First-principles data

With PBEsol, we obtain for ZrMoO5 (I4mm) (at 12 GPa) (remark: doubtful) an effective mass of electrons of 0.41 m_e.
With LDA, we obtain for SnP (P63/mmc) (initialized in the wurtzite phase) (remark: doubtful) a density of states N(E) averaged over approximately EF ± 0.2 eV of 0.185 states/eV per atom.
Calculations on ordered Ta1.5Nb0.5S5 (Pm) with PBE yield an atomic volume of 24.8 Å3/atom.
With r2SCAN, we obtain for Co3Pd (Pm-3m) a density of states N(E) averaged over approximately EF ± 0.2 eV of 0.751 states/eV per atom, a ⟨vF⟩ of 3.630 10⁵ m/s, a DOS spin polarization near EF of -63.26 % and a largest on-site spin moment of 2.039 μ_B.
Calculations on Ni2Co3Si10 (Immm) with SevenNet-l3i5 (machine-learned potential) yield an enthalpy of formation of -0.46 eV atom⁻¹.
Calculations on InTaF5 (Immm) with r2SCAN (remark: doubtful) yield a density of states N(E) averaged over approximately EF ± 0.2 eV of 0.463 states/eV per atom.
With RPBE, we obtain for AlIr2Ti (P4/mmm) (remark: without LO-TO splitting) a highest optical phonon frequency at Γ of 309 cm^-1.
With LDA, we obtain for ordered Ge0.9Si0.1 (R3m) (-1.2% biaxial strain parallel to (0001)) an atomic volume of 21.5 Å3/atom.
With PBEsol, we obtain for a two-dimensional structure of ordered Mg0.5Cd0.5I1.25Cl0.75 (biaxially strained in plane by +4%) a nearest-neighbor distance averaged over all atoms of 2.765 angstrom, an out-of-plane distance between the outermost atoms of 3.396 angstrom, a shortest Cd–neighbor distance in the first coordination shell of 2.780 angstrom and a distance from cadmium to the furthest atom in its first coordination sphere of 2.952 angstrom.
With PBEsol, we obtain for ordered Ga1.5Al0.5S3 (R3) a bulk elastic modulus of 97 GPa.
With r2SCAN+rVV10, we obtain for PbLi8O6 (R-3) a calculated bandgap energy of 3.06 eV.
Calculations on L10 ZnPt (-0.5% biaxial strain parallel to (001)) with SevenNet-l3i5 (machine-learned potential) (remark: without LO-TO splitting) yield a highest optical phonon frequency at Γ of 186 cm^-1.
Calculations on PbSnSTe (Pmmn) with PBE yield an atomic volume of 29.9 Å3/atom.
Calculations on CdZn3Te4 (Cm) (-0.75% biaxial strain in the (001) plane) with PBEsol yield a unit cell dimension a of 14.37 angstrom, a lattice parameter b of 4.326 angstrom, a c-axis lattice parameter of 7.618 angstrom, a theoretical density of 5.822 g/cm³, a nearest-neighbor distance averaged over all atoms of 2.638 angstrom and a shortest Cd–neighbor distance in the first coordination shell of 2.770 angstrom.
Calculations on YCaSbS (P4/mmm) with PBEsol yield an enthalpy of formation of -1.60 eV atom⁻¹.
Calculations on TiMg2GeO6 (R3) (+2.4% biaxial strain parallel to (0001)) with PBEsol yield an orientationally averaged effective hole mass (harmonic average) of 1.148 m_e, an energy relative to the unstrained structure of 13.85 meV/atom and an average of the two in-plane principal stresses (tension taken as positive) of 9.351 GPa.
With r2SCAN, we obtain for WMo2N3 (Cmc21) (+1.5% biaxial strain in the (001) plane) a density of states N(E) averaged over approximately EF ± 0.4 eV of 0.453 states/eV per atom, an energy relative to the unstrained structure of 8.959 meV/atom and an average of the two in-plane principal stresses (tension taken as positive) of 9.621 GPa.
Calculations on CdSnO2 (P4mm) with vdW-DF2 yield a calculated smallest valence-to-conduction band gap at the same k-point of 1.692 eV.
Calculations on RuVSi (P-62m) with PW91 (remark: doubtful: it includes the strain energy of another functional's geometry) yield an enthalpy of formation of -0.44 eV atom⁻¹.
Calculations on ScInZn3O6 (R3m) (+1% uniaxial deformation along [11-20]) with r2SCAN yield an orientationally averaged effective hole mass (harmonic average) of 1.316 m_e, an energy relative to the unstrained structure of 0.502 meV/atom and a uniaxial tensile stress (negative in compression) of 1.312 GPa.
Calculations on La2Ru6SiGe3 (P-6m2) (-1.2% biaxial strain in the (0001) plane) with PET-MAD-S 1.6 (machine-learned potential) yield an energy relative to the unstrained structure of 3.215 meV/atom and an average of the two in-plane principal stresses (tension taken as positive) of -2.541 GPa.
Calculations on Pb2AlBiO6 (Fm-3m) with r2SCAN (remark: doubtful) yield an orientationally averaged effective hole mass (harmonic average) of 1.382 m_e.
With PBEsol, we obtain for GaIn2As2Sb (P3m1) (shear strain of +5.4% between the [1-100] and [0001] directions) a nearest-neighbor distance averaged over all atoms of 2.582 angstrom, a shortest As–neighbor distance in the first coordination shell of 2.470 angstrom and a distance from arsenic to the furthest atom in its first coordination sphere of 2.649 angstrom.
Calculations on SrZn2P2 (P-3m1) (+4.5% shear strain between [11-20] and [0001]) with PET-MAD-S 1.6 (machine-learned potential) (remark: without LO-TO splitting) yield a highest optical phonon frequency at Γ of 299 cm^-1. In the lab, SrZn2P2 (P-3m1) shows a highest zone-centre phonon of 313 cm⁻¹ (film, Raman).
Calculations on Ga3Mg (Pm-3m) with PBEsol (remark: without LO-TO splitting) yield a highest optical phonon frequency at Γ of 228 cm^-1.
With PET-MAD-S 1.6 (machine-learned potential), we obtain for a two-dimensional structure of ZrAsBr (biaxially strained in plane by +1%) an energy relative to the unstrained structure of 1.589 meV/atom and an average in-plane stress (tensile positive) of 0.587 N/m.
With PBE+U, we obtain for Mn4Ni3PbO12 (R-3) an enthalpy of formation of -1.53 eV atom⁻¹.
Calculations on ordered CdS0.5Se0.5 (P3m1) with vdW-DF-C09 yield an effective mass of electrons of 0.08 m_e.
Calculations on NbAs (I41md) with PBE yield an atomic volume of 17.7 Å3/atom. In the lab, it shows a volume of 17.39 Å³/atom (diffraction).
Calculations on TiSiO4 (Cmmm) (-1.5% biaxial strain parallel to (001)) with PET-MAD-S 1.6 (machine-learned potential) (remark: without LO-TO splitting) yield a highest optical phonon frequency at Γ of 898 cm^-1.
Calculations on CdSn2SeTe2 (P21/m) with PBE yield an atomic volume of 29.8 Å3/atom.
With PBE+D3(BJ), we obtain for SnZrS4 (P2/m) (pressure: 2 GPa) a unit cell dimension a of 5.527 angstrom, a lattice parameter b of 3.611 angstrom, a c-axis lattice parameter of 6.341 angstrom, a theoretical density of 4.440 g/cm³, a nearest-neighbor distance averaged over all atoms of 2.543 angstrom and a shortest Zr–neighbor distance in the first coordination shell of 2.541 angstrom.